DFT results

Within PBE, Pb₂SSe in R3̄m is found to have a theoretical band-gap energy of 0.27 eV. Experiment gives PbS0.5Se0.5 (alloy, Fm-3m) a band gap of 0.33 eV (300 K).

Al₂InPAs₂ in I4̄m2 was studied in r²SCAN, where its cell volume per atom equals 23.7 A^3/atom.

Hf₂CN in C2/m was studied in LDA, where its formation energy per atom equals -1.81 eV/atom.

Within PBEsol, Co₃Rh₃Ru₂ in P3m1 ((0001)-plane biaxial strain: +1%) is found to have a net magnetic moment μ of 0.76 Bohr magnetons per atom.